GGA-PBE run on AlBi₂FeO₆ in #146, uniaxially strained by +1.2% along [1-100] (remark: not the ground state) finished: atomic volume = 12.4 Å3/atom
MACE-MPA-0 (machine-learned potential) run on MoSe₄V in #7 finished: atomic volume = 20.5 Å3/atom
PET-OMat-S (machine-learned potential) run on rock-salt tin monoselenide finished: atomic volume = 27.8 Å3/atom [measured: volume = 27.27 Å³/atom (diffraction)]
GGA-PBEsol run on Cs₂SnF₆ (cesium hexafluorostannate) in #164 finished: atomic volume = 19.0 Å3/atom
Stillinger-Weber (force field) run on Hg4SSeTe2 in Pm, at 1.5 GPa finished: atomic volume = 29.1 Å3/atom
PBE+D3(BJ) run on CaI₂ (calcium iodide) in #186 finished: atomic volume = 39.5 Å3/atom
rev-vdW-DF2 run on I₄PbSn in #166, (0001) biaxial strain, ε = +1.5% finished: atomic volume = 42.3 Å3/atom
GGA-PBEsol run on NiSi (nickel monosilicide) in #194 finished: atomic volume = 12.4 Å3/atom [measured: NiSi (Pnma): volume = 12.10 Å³/atom (diffraction)]
PET-OMAD-S (machine-learned potential) run on C₂Sc₄SeTe in #160 finished: atomic volume = 21.6 Å3/atom
PBE+D3(BJ) run on AgBr₂K in #164 finished: atomic volume = 28.6 Å3/atom
PET-OMat-S (machine-learned potential) run on In₅N₂Sb₃ in #160 finished: atomic volume = 27.2 Å3/atom
PET-MAD-S 1.6+D3(BJ) (machine-learned potential) run on As₇Ga₆In in #160, (11-20) biaxial strain, ε = -0.8% finished: atomic volume = 23.0 Å3/atom
SevenNet-0 (machine-learned potential) run on FNa₂PrTe₂ in #65 finished: atomic volume = 32.0 Å3/atom
GGA-PBE run on Cl₃Cu₂P₃Ta₂ in #38 finished: atomic volume = 18.2 Å3/atom
PBE+D3(BJ) run on MoS₂Se₂W in #187, (0001) biaxial strain, ε = +0.5% finished: atomic volume = 18.7 Å3/atom
PET-OMat-S (machine-learned potential) run on CaMnN₂ in #194, (11-20) biaxial strain, ε = +1% finished: atomic volume = 11.1 Å3/atom
optB88-vdW run on CSi₂Sn in #25 finished: atomic volume = 17.9 Å3/atom
r²SCAN run on TiHfCN in Pm, -0.8% uniaxial strain along [001] finished: atomic volume = 10.9 Å3/atom
GGA-PBEsol run on ScTaO₄ (scandium tantalate) in #7, (010) biaxial strain, ε = -2% finished: atomic volume = 10.4 Å3/atom
MACE-MPA-0 (machine-learned potential) run on AgCoMn₂Sb₂ in #160, uniaxially strained by -2% along [11-20] finished: atomic volume = 19.3 Å3/atom
GGA-PBE run on ZrSiC2 in P63mc finished: atomic volume = 13.5 Å3/atom
EAM (force field) run on Fe3CoPt4Ni4 in Pmm2 finished: atomic volume = 12.0 Å3/atom
GGA-PBE run on As₂LuNi₄ in #136 finished: atomic volume = 13.8 Å3/atom
PET-OMat-S+D3(BJ) (machine-learned potential) run on ClLiNY in #160 finished: atomic volume = 15.8 Å3/atom